First-principles data

## monoclinic C8H20AsLiO4 (C2/c), at a pressure of 6 GPa
rVV10 results
remark: doubtful: the result may have an error that comes from the set-up or the analysis
largest atomic spin magnetic moment: 0.841 Bohr magnetons

## cubic TaVW2 (Fm-3m)
PBEsol+DMFT results
maximum long-time d-shell magnetic moment in the paramagnetic phase: 0.089 Bohr magnetons
maximum instantaneous local moment of a d shell: 1.802 Bohr magnetons
quasiparticle mass renormalisation: 1.064

## Cs3TaSe3Te (Cmc21)
DFT (LDA) results
m_h* (harmonic average over directions): 1.786 m₀

## trigonal Zn2SnSiW2O12 (P-3)
DFT (PBEsol) results
atomic volume: 10 Å³ per atom

## rhombohedral WRu4NiAl2 (R-3m), +1.2% biaxial strain parallel to (10-10)
PET-OMAD-S (machine-learned potential) results
E_strained − E_unstrained: 4.856 meV atom⁻¹
half-trace of the in-plane stress tensor (compression negative): 4.799 GPa

## monoclinic Hg3BiI3 (Pm), ε_[010] = -4.5%, uniaxial
WC results
E_strained − E_unstrained: 4.540 meV atom⁻¹
uniaxial stress (tension positive): -0.769 GPa

## monoclinic GeSi13 (Cm), ε_[010] = +0.8%, uniaxial
DFT (r2SCAN) results
distance from Ge to its farthest first-shell neighbor: 2.398 angstrom
average lateral strain: -0.160 %

## tetragonal Mo5W4Al (P4/mmm), same cell size and shape as Ta5W4Al
DFT (r2SCAN) results
elastic modulus C33: 282.1 GPa
elastic modulus C44: 72.94 GPa
ν_H: 0.305
speed of sound (longitudinal, polycrystalline): 4.989 km s⁻¹
polycrystalline transverse sound velocity: 2.642 km s⁻¹
Debye temperature from elastic wave velocities: 343.4 K

## trigonal Fe2In3 (P-3m1), -1% biaxial strain parallel to (0001)
hybrid DFT (HSE06) results
theoretical electronic band gap: 0.0 eV

## TlUF6 (R-3)
hybrid DFT (HSE06) results
atomic volume: 19 Å³ per atom

## hexagonal SrIr3Ga2 (P6/mmm), sheared by +3.38% between the [1-100] and [11-20] axes
DFT (LDA) results
theoretical electronic band gap: 0.0 eV

## Co3Pt2Fe3 (R-3m)
hybrid DFT (HSE06) results
atomic volume: 13 Å³ per atom

## monoclinic LuNbS4 (C2/c)
WC results
remark: doubtful: it includes the strain energy of another functional's geometry
E_form: -1.5 eV atom⁻¹

## trigonal VPt2S6 (P-3m1)
DFT (LDA) results
theoretical electronic band gap: 0.0 eV

## monoclinic AgNiI4 (C2), sheared by +4.5% between the [010] and [100] axes
DFT (r2SCAN) results
largest atomic spin magnetic moment: 1.383 Bohr magnetons

## orthorhombic Ti3Rh (Cmcm)
DFT (LDA) results
atomic volume: 15 Å³ per atom

## tetragonal La2RhPdB2N2 (P-4m2)
SCAN results
atomic volume: 14 Å³ per atom

## tetragonal Zr2CdAl (P4/mmm)
DFT (r2SCAN) results
Debye temperature from elastic wave velocities: 314.4 K

## trigonal Sn2BO3Br (P321), same cell size and shape as Pb2BO3Br
DFT (PBEsol) results
polycrystalline shear modulus in the Voigt-Reuss-Hill approximation: 13.35 GPa
Young's modulus (Voigt–Reuss–Hill average): 34.35 GPa
elastic modulus C11: 66.16 GPa
elastic modulus C12: 35.40 GPa
elastic modulus C13: 8.55 GPa

## spinel magnesium orthogermanate
rigid-ion Morse (force field) results
atomic volume: 10 Å³ per atom
experimental value: volume = 10.01 Å³/atom (diffraction)

## W2Mo2SeTe7 (P3m1)
evGW0@PBEsol results
theoretical E_g^dir: 0.760 eV

## tetragonal LuAsSb (P4/nmm)
DFT (PBEsol) results
K_0: 74 GPa

## Sc2PdZn (Fm-3m)
DFT (LDA) results
N(E) within ~0.2 eV of E_F: 0.653 states/eV per atom
mean Fermi velocity ⟨v_F⟩: 4.376 10⁵ m/s

## trigonal CoPtF6 (P-31c)
SOGGA11 results
remark: doubtful: it includes the strain energy of another functional's geometry
E_form: -1.2 eV atom⁻¹

## orthorhombic NbRe (Cmmm)
DFT (r2SCAN) results
E_form: -0.2 eV atom⁻¹

## monoclinic In2Sc3AlN6 (Pm)
MACE-MPA-0+D3(BJ) (machine-learned potential) results
atomic volume: 11 Å³ per atom

## TlSe-type InGaSe2 (I4/mcm), at 1 GPa
N12 results
atomic volume: 24 Å³ per atom

## Ti2Ni3 (Cmcm)
MEAM (force field) results
remark: doubtful: it relaxed to a cell whose proportions differ from the given one's by over 8%
polycrystalline shear modulus in the Voigt-Reuss-Hill approximation: 49.85 GPa
Young's modulus (Voigt–Reuss–Hill average): 133.3 GPa
ν_H: 0.337
speed of sound (longitudinal, polycrystalline): 5.416 km s⁻¹
polycrystalline transverse sound velocity: 2.686 km s⁻¹
Debye temperature from elastic wave velocities: 381.1 K

## trigonal Ga3Se2S (P3m1), -1.5% biaxial strain parallel to (0001)
r2SCAN+D3(BJ) results
m_h* (harmonic average over directions): 0.393 m₀
E_strained − E_unstrained: 4.745 meV atom⁻¹
half-trace of the in-plane stress tensor (compression negative): -2.115 GPa

## Ga2STe2 (Imm2), -1.5% biaxial strain in the (100) plane
hybrid DFT (HSE06) results
a: 4.154 angstrom
b-axis length: 11.82 angstrom
cell parameter along the c axis: 5.828 angstrom
mass density: 4.954 g/cm³
average nearest-neighbor distance: 2.382 angstrom
perpendicular strain ε_⊥ along the (100) normal: 0.352 %

## orthorhombic Al5N2PAs2 (Imm2)
PET-MAD-S 1.6 (machine-learned potential) results
polycrystalline shear modulus in the Voigt-Reuss-Hill approximation: 59.99 GPa
Young's modulus (Voigt–Reuss–Hill average): 150.8 GPa
ν_H: 0.257
Vickers hardness (empirical model): 9.058 GPa
speed of sound (longitudinal, polycrystalline): 7.279 km s⁻¹
polycrystalline transverse sound velocity: 4.161 km s⁻¹

## rhombohedral ScTi2NiO6 (R3)
hybrid DFT (HSE06) results
remark: doubtful
largest atomic spin magnetic moment: 1.699 Bohr magnetons